Crystal; Symmetry; System; Functional; Remark; Result; experimental value
Al2SbAs; P4/mmm; -; HSE03; -; "density of electronic states g(E) within roughly 0.4 eV on either side of the Fermi level 0.409 states/eV per atom; highest zone-center phonon frequency of the computed cell 268.1 cm⁻¹"; -
Hf₂MnRh; P4/mmm; +1.6% uniaxial strain parallel to [110]; LDA; -; density of electronic states g(E) within roughly 0.2 eV on either side of the Fermi level 0.334 states/eV per atom; -
HfMoP; P6̄2m; -; HSE12; -; density of electronic states g(E) within roughly 0.2 eV on either side of the Fermi level 0.242 states/eV per atom; -
CaMgZn₂Bi₂N₆; P1; -; HSE06; -; calculated bandgap energy 1.01 eV; -
Zn₃TeS₂; I2₁2₁2₁; (001) in-plane biaxial strain of +1%; HSE06; -; calculated bandgap energy 1.95 eV; -
Ba₂Sc₂O₅; P4/mmm; -; r2SCAN; without LO-TO splitting; highest phonon wavenumber at q = 0 (without LO–TO splitting) 740 cm⁻¹; -
chalcopyrite CdSnP₂; I4̄2d; shear strain of +4.5% between the [001] and [100] directions; PBEsol; -; calculated direct gap Eg,dir 0.215 eV; unstrained CdSnP2 (chalcopyrite, I-42d): band gap = 1.17 eV
HfZrTiMnAl₃; P3m1; -; r2SCAN; doubtful; calculated bandgap energy 0.00 eV; -
SrBi₂ZrO₆; R3; at 8 gigapascals; HSE06; -; calculated direct gap Eg,dir 4.163 eV; -
InSeI; C2/m; -; LDA; doubtful: it relaxed to a cell whose proportions differ from the given one's by over 8%; B0 21 GPa; -
Ti₃RhCo₂; P4/mmm; -; HSE06; -; magnetization M 0.41 μB per atom; -
Ir2MnAl; P4/mmm; -; r2SCAN; -; "calculated density 14.07 g/cm³; ⟨dNN⟩ 2.601 Å; unit-cell parameter a 3.011 Å; lattice parameter c 6.074 Å; Mn-site bond length averaged over the 8 nearest neighbours 2.643 Å"; -
BaCa₃S₄; Cmmm; shear strain of +3% between the [001] and [100] directions; PBEsol; without LO-TO splitting; highest phonon wavenumber at q = 0 (without LO–TO splitting) 277 cm⁻¹; -
Ge3Sn3Se2Te4; C2/m; -; PET-MAD-S 1.6 (machine-learned potential); -; frequency of the lowest Γ-point optical mode (negative values denote imaginary frequencies) -38.22 cm⁻¹; -
ZrTiGe2O8; Immm; at 5 GPa; HSE06; -; calculated bandgap energy 3.22 eV; -
elpasolite Cs₂LiYBr₆; -; -; WC; -; average volume per atom 32.9 Å3/atom; -
SrMgHfPt2; F222; -; PBEsol; -; average volume per atom 22.0 Å3/atom; -
Ca2OTe; P4/nmm; -; MS-B86bl; -; formation enthalpy -2.25 eV/atom; -
Ti₂ZnGa₃; R3̄m; -; PET-MAD-S 1.6 (machine-learned potential); -; B0 103 GPa; -
Rb2SCl6; Fm-3m; -; PBEsol; -; B0 14 GPa; -
WCu₂Ni; P4/mmm; -; SOGGA; -; formation enthalpy 0.45 eV/atom; -
Mo₂TaVC₄; R3̄m; in the Ti₂TaVC₄ lattice; r²SCAN+SOC; -; density of electronic states g(E) within roughly 0.2 eV on either side of the Fermi level 0.517 states/eV per atom; -
wolframite-type GaTaO4; P2/c; +1.2% biaxial strain in the (001) plane; B3LYP; -; "calculated direct gap Eg,dir 5.568 eV; E_strained − E_unstrained 3.282 meV atom⁻¹; direction-averaged in-plane stress σip (positive for tension) 3.924 GPa"; -
RbSr₂Ca₃; P4/mmm; -; r2SCAN; -; average volume per atom 53.5 Å3/atom; -
SrGa2O4; Fd-3m; -; PBEsol; -; me* 0.28 m_0; -
CsRbNaAlH6; F-43m; -; PBEsol; without LO-TO splitting; highest phonon wavenumber at q = 0 (without LO–TO splitting) 1443 cm⁻¹; -
Cu₂CdTiS₄; I4̄2m; -1% uniaxial strain parallel to [100]; PBEsol; -; calculated bandgap energy 0.66 eV; -
YScSb₂O₈; I4̄m2; -; HSE06+BSE; -; "Eb^exc of the direct-exciton ground state 0.711 eV; refractive index at 589 nm including excitonic effects 2.058"; -
HfZrS2Te2; P-3m1; +1.5% biaxial strain in the (0001) plane, other dimensions held; LDA; -; "density of electronic states g(E) within roughly 0.2 eV on either side of the Fermi level 0.316 states/eV per atom; direction-averaged in-plane stress σip (positive for tension) 1.640 GPa"; -
delafossite PtCoO₂; -; shear strain of +0.75% between the [0001] and [112̄0] directions; r2SCAN; -; intrinsic resistivity at 300 K 3.4 micro-ohm cm; unstrained PtCoO2 (R-3m): resistivity = 1.82 μΩ cm (in the basal plane, 295 K, ion-beam-patterned bars)
NiRhAl2; P3m1; -; OFR2; -; formation enthalpy -0.26 eV/atom; -
Be₂CuAlTe₄; I4̄2m; at 1.5 gigapascals; PET-OMat-S (machine-learned potential); -; average volume per atom 24.7 Å3/atom; -